Computed values

Formula; Symmetry; Case; Method; Remark; Cell volume per atom [Å³ per atom]; lab value
TiWRu3Ni3; Pmm2, no. 25; -; PBE; -; 13.2; -
Ca3Zr3Sn2C2; P-4m2, no. 115; +0.5% (100) biaxial strain; PBEsol; -; 20.7; -
Cs2MnSnTe4; Fddd, no. 70; -; BLYP; -; 46.5; volume = 41.67 Å³/atom (diffraction)
GeSiO4; I41md, no. 109; -; PBE; -; 8.9; -
Fe2PtNi5; P4/mmm, no. 123; +0.5% uniaxial strain parallel to [001]; PET-OMat-S (machine-learned potential); -; 11.7; -
Sr2RuSnO6; I4/m; +0.75% uniaxial strain along [110]; PBE; not the ground state; 13.2; -
In2GaAlN4; P3m1, no. 156; P3m1 atomic arrangement with 10% mixed pairs; PET-OMat-S (machine-learned potential); -; 13.6; -
Ga2AlP2As; P3m1, no. 156; -; PBE; -; 21.8; -
GaScBN3; P3m1; -; PBE; -; 10.7; -
ZrHfO4; P-4m2, no. 115; -1% (001) biaxial strain; PET-OMat-S (machine-learned potential); -; 11.2; -
SrCaSTe; R3m, no. 160; +1% uniaxial strain parallel to [0001]; MACE-MPA-0 (machine-learned potential); -; 30.3; -
Au3Sn; P-6m2, no. 187; at a pressure of 5 GPa; AM05; -; 18.3; -
W2Ta; I4/mmm, no. 139; -; PBEsol; -; 16.2; -
Ba3CoO4F; I4/mcm, no. 140; -; PBE+U; -; 17.3; -
Hg4CdSeTe4; I-4, no. 82; -; SevenNet-l3i5 (machine-learned potential); -; 35.6; -
Cu3In; P-3m1; at 6 GPa; LDA; -; 13.3; -
Zn4SSe2Te; P3m1, no. 156; -; PBEsol; -; 22.9; -
Nb6PtPd; P4/mmm, no. 123; -; PBEsol; -; 16.8; -
Ba2Ni5Ge4; C2/m; -; PBE; -; 19.4; -
HfWO5; Pm, no. 6; +1% (001) biaxial strain; PET-OMAD-S (machine-learned potential); -; 13.8; -
GeBiSbS4; R3m; -; LDA; -; 22.2; -
WMnB8; P2/m, no. 10; -; PET-OMat-S (machine-learned potential); -; 7.9; -
cubic CaTiO3; Pm-3m; -; BLYP; -; 12.0; CaTiO3 (Pnma): volume = 11.18 Å³/atom (diffraction)
Ga2Al3P2As3; Imm2, no. 44; -2% (100) biaxial strain; PET-OMAD-S+D3(BJ) (machine-learned potential); -; 20.6; -
Ta2AsP; Imm2; +4.5% uniaxial strain along [010]; MACE-MPA-0 (machine-learned potential); -; 16.8; -
WMoO6; Amm2, no. 38; -1.5% uniaxial strain parallel to [010]; PET-OMat-S (machine-learned potential); -; 14.3; -
PtNi3GeSi3; Pm, no. 6; -; PET-OMat-S (machine-learned potential); -; 13.4; -
Pb2SSe; P3m1, no. 156; -; PET-OMat-S (machine-learned potential); -; 35.2; -
YAlO3; Pnma, no. 62; -; PBEsol; -; 10.1; YAlO3 (P63/mmc): volume = 12.34 Å³/atom (diffraction)
AgCrSe2; R3m; -0.5% biaxial strain in the (0001) plane; PBE; -; 21.3; unstrained AgCrSe2 (R3m): volume = 20.66 Å³/atom (4 K, diffraction)
Sc3InN4; C2/m, no. 12; C2/m atomic arrangement with 42% mixed pairs; PBE; -; 11.9; -
alpha-NiS; P63/mmc, no. 194; +2.4% (11-20) biaxial strain; PBE+D2; -; 13.2; unstrained NiS (P63/mmc): volume = 13.60 Å³/atom (diffraction)